Computed values

With DFT-r2SCAN, we obtain for Ca₂As (I4/mmm, tetragonal) an average volume per atom of 27.3 Å3/atom.
Calculations on gallium monoxide (GaO) (Imm2, orthorhombic) with DFT-r2SCAN yield an average volume per atom of 15.3 Å3/atom.
With DFT-r2SCAN, we obtain for TiTa₂Fe₈Al (P3m1, trigonal) an average volume per atom of 13.1 Å3/atom.
With DFT-r2SCAN, we obtain for Mg₂CoIr₅B₂ (P4/mbm, tetragonal) an average volume per atom of 12.8 Å3/atom.
With r2SCAN+rVV10, we obtain for NaYCl4 (P-1) an average volume per atom of 24.4 Å3/atom.
With r2SCAN+rVV10, we obtain for TlBi2F7 (P21/c) an average volume per atom of 16.0 Å3/atom.
Calculations on Sc4Ir3 (R-3) with DFT-r2SCAN yield an average volume per atom of 17.3 Å3/atom.
With r2SCAN+rVV10, we obtain for Te2Br2Cl2 (P1) an average volume per atom of 31.3 Å3/atom.
With DFT-r2SCAN, we obtain for PdCrO₄ (Cmmm, orthorhombic) an average volume per atom of 10.0 Å3/atom.
With r2SCAN+U, we obtain for Y₃MoO₆ (R3̄, rhombohedral) an average volume per atom of 14.2 Å3/atom.
Calculations on (C₅H₉N₂)(HF₂) (P2₁/m, monoclinic) with r2SCAN+rVV10 yield an average volume per atom of 8.3 Å3/atom.
With DFT-r2SCAN, we obtain for Hf₄CO (P2₁/c, monoclinic) an average volume per atom of 15.7 Å3/atom.
Experimentally, NbO2 (I41/a) has a volume of 11.59 Å³/atom (diffraction). Calculations on rutile NbO2 (P42/mnm) with DFT-r2SCAN yield an average volume per atom of 11.8 Å3/atom.
With r2SCAN+rVV10, we obtain for AgCdGaTe₃ (Cm, monoclinic) an average volume per atom of 31.7 Å3/atom.
With r2SCAN+rVV10, we obtain for AgVAs₂S₆ (P1, triclinic) an average volume per atom of 21.2 Å3/atom.
With DFT-r2SCAN, we obtain for DyMn₆Sn₆ (P6/mmm, hexagonal) an average volume per atom of 19.3 Å3/atom.